- tantalum disulfide (R-3m), Na on the Ta site, 1/8 substitution: GAM (remark: doubtful: it includes the strain energy of another functional's geometry) substitution energy 1.56 eV
- magnesium lanthanum iridium germanide (MgLaIrGe2) (I-4m2): HSE06 calculated band gap 0.00 eV
- TaWMo5 (I4mm), neutral W vacancy, 35-atom cell: HSE06 density of states within about 0.4 eV of the Fermi level 0.464 states/eV per atom
- intermetallic CoNiCu2 (P3m1): MACE-MPA-0 (machine-learned potential) lowest optical phonon at the zone centre (negative if imaginary) 83.35 cm⁻¹
- PbN3Br (Pnma): PBEsol hole mass (harmonic mean over directions) 0.710 m_e, shear modulus (Hill average) 16.29 GPa, Young's modulus (Hill average) 41.71 GPa, Poisson's ratio (Hill average) 0.280, longitudinal speed of sound in a polycrystal 3.002 km/s
- MgCd3SSe3 (Cm), (010) surface, thickness t = 6.4 Å: HSEsol electron affinity 3.66 eV
- Hg4Se3S (Cm): LDA (remark: doubtful: it includes the strain energy of another functional's geometry) formation energy -0.22 eV per atom
- magnesium cobalt phosphide (MgCo2P2) (I4/mmm), In on the Mg site, 1/5 substitution: vdW-DF2 (remark: doubtful: it includes the strain energy of another functional's geometry) substitution energy 2.40 eV
- In4P3As (R3m): HSE12 calculated smallest direct gap 1.260 eV
- WSeTe (Pmmn), neutral Se vacancy, 24 atoms per supercell, pure elements as reference: r2SCAN (remark: doubtful: it includes the strain energy of another functional's geometry) formation energy 3.14 eV
- Zr2N2O (I4/mmm), (101) surface, thickness t = 11.3 Å: r2SCAN+D3(BJ)-ATM calculated smallest direct gap 2.765 eV
- intermetallic HfAuIn (Cmcm), Zn on the Au site, 1/10 substitution: r2SCAN lattice constant a 3.438 Å, lattice constant b 22.01 Å, lattice constant c 3.410 Å, mean distance from the doped site to its 8 nearest neighbours 2.936 Å, change in volume per atom -0.166 %
- intermetallic TiVMoCo (F-43m), neutral Co-on-Mo antisite defect, supercell size: 32 atoms: r2SCAN+rVV10 density of states within about 0.4 eV of the Fermi level 0.634 states/eV per atom, spin polarisation near the Fermi level 33.62 %, net spin moment of the cell 4.375 μB, largest spin moment on one atom 1.506 μB
- BaAl2O4 (P6322), Cd substituting for Al, 1 in 12: HSE06 calculated widest gap near the Fermi level 4.414 eV, calculated gap between filled and empty levels 0.000 eV, net spin moment of the cell 1 μB, largest spin moment on one atom 0.204 μB [experimental value: BaAl2O4 (P63): optical gap = 6.5 eV (roughly, at 10 K, by ultraviolet excitation spectroscopy, on a powder)]
- Sn5C3Ge2 (P3m1), neutral Sn vacancy (site 5 of 5), 30-atom cell, from the pure elements: optB88-vdW (remark: doubtful: it includes the strain energy of another functional's geometry) formation energy -1.29 eV
- Hf4Zr2C3N3 (Pmm2), neutral N vacancy (site 2 of 3), supercell size: 24 atoms: HSE06 density of states within about 0.4 eV of the Fermi level 0.221 states/eV per atom
- Ga5NPAs3 (Cm), (010) surface, thickness t = 3.8 Å: SG4 calculated band gap 2.05 eV
- Ge5Si7 (P-4m2), neutral Si vacancy (site 3 of 4), 48-atom cell, Ge-rich: PET-MAD-S 1.6 (machine-learned potential) formation energy 3.43 eV
- AgH3NBr (P21/m), (010) surface, thickness t = 5.9 Å: HSE06 surface energy 0.07 J/m²
- Cs2RbK2CuSb2 (R-3m): LDA calculated widest gap near the Fermi level 0.775 eV, calculated gap between filled and empty levels 0.775 eV
- HfZr2TiSi4O16 (P-4m2): r2SCAN formation energy -3.38 eV per atom
- Li2TiTeO6 (R3): PBEsol+DMFT largest lasting moment of a d shell in the paramagnet 0.000 μB, largest instantaneous moment of a d shell 1.165 μB
- Al2Te2BrI (P1): EV93 hole mass (harmonic mean over directions) 0.789 m_e
- In3GaNAs3 (Cm), (010) surface, 8.1 Å film: HSE12s (remark: doubtful: it includes the strain energy of another functional's geometry) surface energy 0.42 J/m²